Computed values

With PBEsol, we obtain for monoclinic Y2O3 (space group C2/m) (+2.25% shear strain between [100] and [010]) (remark: without LO-TO splitting) a highest-frequency Γ mode without LO–TO splitting of 605 1/cm. When unstrained Y2O3 (Ia-3) is measured, the highest zone-centre phonon is 592 cm⁻¹ (powder, Raman).
With r2SCAN, we obtain for Co2 Gd2 Ge1 Si5 (space group #38) a net magnetization of 1.39 μB per atom.
Calculations on antifluorite Mg2Si (strained +3% in shear between [001] and [110]) with HSE06 yield a theoretical direct gap Eg,dir of 2.409 eV. Experimentally, unstrained Mg2Si (Fm-3m) has a smallest direct gap of 2.17 eV (roughly, at 77 K, by reflectivity).
With PET-OMat-S (machine-learned potential), we obtain for Ag1 Cu1 In1 Sc1 (space group #216) ((001) in-plane biaxial strain of -2%) a volume of 18.0 Å^3/atom.
Calculations on Ca1 Mg7 S1 Se1 Te6 (space group #6) with DD-RSH-CAM yield a theoretical band gap of 3.67 eV.
With r2SCAN+D3(BJ), we obtain for Ag1 Al2 C2 Cl8 Cu1 O2 (space group #1) (uniaxial [010] strain of +1.5%) an energy relative to the unstrained structure of 0.464 meV atom⁻¹ and a stress along the uniaxial loading direction (positive for tension) of 0.410 GPa.
Calculations on B1 Ge2 Ru2 Sr1 (space group #123) with PBEsol yield an electron-phonon resistivity at 300 K of 38.6 μΩ·cm.
Calculations on Co1 Cr1 Fe1 Ga1 (space group #216) (at the lattice parameters of CrFeCoSi) with r2SCAN (remark: doubtful: the cells may be in different spin or electronic states, so their differences needn't come from the stated change) yield a net magnetization of 1.76 μB per atom. In experiments on unstrained Co1 Cr1 Fe1 Ga1 (cubic quaternary Heusler, LiMgPdSn type, F-43m), the saturation moment per atom is 0.5175 μB (8 K, magnetisation isotherm).
Calculations on K3Ag3Sb2 (space group R-3m) with OFR2 yield a formation energy per atom of -0.36 eV per atom.
Calculations on Y2TiNbSi2 (space group P-4m2) with r2SCAN yield a formation energy per atom of -0.74 eV per atom.
With r2SCAN, we obtain for La1 Pt3 (space group #221) a near-Fermi-level density of states (DOS, window half-width ≈ 0.2 eV) of 0.569 states/eV per atom, a direction-averaged Drude plasma frequency of 5.185 eV and a ρ0λ averaged over transport directions of 12.97 10⁻¹⁶ Ω m².
With HSE06, we obtain for ScTi3N4 (space group Pm-3m) a volume of 9.7 Å^3/atom.
Calculations on orthorhombic BaGeO3 with r2SCAN+D3(BJ)-ATM yield an average ε∞ of 3.074 and a directionally averaged long-wavelength refractive index of 1.753. Experiment gives BaGeO3 (hexagonal) a refractive index of 1.678 (at 589 nm, least principal value).
With SevenNet-0 (machine-learned potential), we obtain for Dy1 Lu1 O4 (space group #8) (remark: doubtful: it relaxed to a cell whose proportions differ from the given one's by over 8%) a Hill shear modulus of 48.75 GPa, an aggregate Young's modulus Y (VRH) of 129.9 GPa, a Hill-averaged Poisson ratio of 0.333, a polycrystalline P-wave velocity of 4.685 km/s, a transverse wave speed cT in a polycrystalline solid of 2.346 km/s and a θD^el of 337.2 K.
With r2SCAN, we obtain for Al3 As2 Ga1 P1 Sb1 (space group #1) (remark: doubtful) a conduction-band effective mass of 0.23 m0.
With HSE06+BSE, we obtain for CsNO3 (space group Pmmn) a binding energy E_bind of the lowest momentum-direct exciton of 4.106 eV.
With rigid-ion Morse (force field), we obtain for rock-salt ZnO (space group Fm-3m) (+1.5% biaxial strain in the (110) plane) an energy relative to the unstrained structure of 4.764 meV atom⁻¹ and an average in-plane stress (tensile positive) of 5.493 GPa.
Calculations on K1 Li2 Rb1 Te2 (space group #99) with r2SCAN+D4 yield an average ε∞ of 4.107, a directionally averaged long-wavelength refractive index of 2.027 and an optical birefringence (extraordinary minus ordinary) of -0.069.
With PET-OMat-S (machine-learned potential), we obtain for Ca2 Ni3 Pt1 (space group #166) a stiffness matrix element C44 of 46.67 GPa, a Hill-averaged Poisson ratio of 0.297, a polycrystalline P-wave velocity of 4.654 km/s, a transverse wave speed cT in a polycrystalline solid of 2.499 km/s and a θD^el of 327.7 K.
Calculations on Ba2 O6 Ta1 Zr1 (space group #225) with PBEsol yield a Hill-averaged Poisson ratio of 0.279, a polycrystalline P-wave velocity of 6.279 km/s, a transverse wave speed cT in a polycrystalline solid of 3.474 km/s and a θD^el of 477.6 K.
With SevenNet-0 (machine-learned potential), we obtain for Au1 C1 Cr1 Hf2 (space group #123) (at 4 GPa) a volume of 15.3 Å^3/atom.
Calculations on N2 Sr1 Ta1 (space group #166) with r2SCAN yield an e-ph resistivity at 300 K (I ∥ ab) of 50.28 μΩ·cm, a c-axis resistivity due to electron-phonon scattering at 300 K of 73.53 μΩ·cm, a total EPC strength λ of 1.082 and a mean free path of electrons at 300 K of 2.279 nm.
With PBEsol, we obtain for Al1 As1 Ga1 In2 Sb3 (space group #8) a bulk elastic modulus of 50 GPa.
With PET-OMat-S (machine-learned potential), we obtain for Cu1 Rh2 Ti3 (space group #123) a lowest zone-centre optic mode frequency (negative when imaginary) of 85.48 1/cm.
With HSEsol, we obtain for Ge1 Mg4 Se5 (space group #87) (remark: doubtful: the cell's symmetry or starting geometry may have kept it from a lower structure) a theoretical direct gap Eg,dir of 1.673 eV.
Calculations on Mg1 Se4 V2 (space group #12) with SevenNet-l3i5 (machine-learned potential) yield a volume of 19.4 Å^3/atom.
Calculations on wurtzite ZnS (space group #186) (+2% biaxial (10-10) strain at constant perpendicular cell length) with M06-2X yield a theoretical direct gap Eg,dir of 5.849 eV. When unstrained ZnS (2H, P63mc) is measured, the band gap is 3.89 eV.
With r2SCAN, we obtain for Sc1 Zn1 Zr4 (space group #65) a volume of 21.8 Å^3/atom.
With PET-OMAD-S (machine-learned potential), we obtain for Pb2 S1 Se2 Sn2 Te1 (space group #8) (uniaxial [010] strain of -1.6%) a lowest zone-centre optic mode frequency (negative when imaginary) of 33.92 1/cm.
With PET-OMat-S (machine-learned potential), we obtain for Mo1 Ni2 (space group #227) a formation energy per atom of -0.01 eV per atom.
With AM05, we obtain for Co1 Mn2 Sn1 (space group #216) ((111) in-plane biaxial strain of -1%) a near-Fermi-level density of states (DOS, window half-width ≈ 0.2 eV) of 1.335 states/eV per atom and a ⟨vF⟩ of 2.108 10⁵ m/s.
Calculations on C4 Si1 Ta1 Ti2 (space group #156) with PET-OMat-S (machine-learned potential) yield a bulk elastic modulus of 177 GPa.